Computed values

According to HSE06, Cl substituting for Se in AgZn2GaSe4 in I-42m (1 in 16) has a calculated largest spacing between adjacent energy levels near the Fermi level of 1.452 eV and a calculated gap between the highest occupied and lowest unoccupied levels of 0.000 eV. According to r2SCAN0, the Re_Si defect in tetragonal silicon(IV) sulfide in I-42d (substituted fraction x = 1/8) (remark: doubtful) has a calculated largest spacing between adjacent energy levels near the Fermi level of 2.661 eV. As measured, undoped MgSiAs2 (I-42d) has a band gap of 1.83 eV. At the TM level, the Mn_Mg defect in chalcopyrite magnesium silicon arsenide in I-42d (substituted fraction x = 1/10) shows a calculated largest spacing between adjacent energy levels near the Fermi level of 0.970 eV and a calculated gap between the highest occupied and lowest unoccupied levels of 0.970 eV. According to DD-r2SCANH, the Si_Ge⁰ defect (site 2 of 2) in ZrGe2Si3N8 in Cc (supercell of 28 atoms) has a calculated largest spacing between adjacent energy levels near the Fermi level of 5.197 eV and a calculated gap between the highest occupied and lowest unoccupied levels of 5.197 eV. According to HSE06, CsLiMgS2 in C2/m has a calculated largest spacing between adjacent energy levels near the Fermi level of 4.224 eV and a calculated gap between the highest occupied and lowest unoccupied levels of 4.224 eV. At the HSE06 level, a two-dimensional crystal of Cu2SnCl6 shows a calculated largest spacing between adjacent energy levels near the Fermi level of 2.876 eV and a calculated gap between the highest occupied and lowest unoccupied levels of 2.156 eV. At the r²SCAN level, a neutral O vacancy (2-fold site) in RbIO2F2 in Pca21 (24-atom cell) shows a calculated largest spacing between adjacent energy levels near the Fermi level of 3.002 eV and a calculated gap between the highest occupied and lowest unoccupied levels of 3.002 eV. At the r2SCAN0 level, a neutral H interstitial in CsHSe in P-1 (36-atom cell) (remark: doubtful) shows a calculated largest spacing between adjacent energy levels near the Fermi level of 2.813 eV.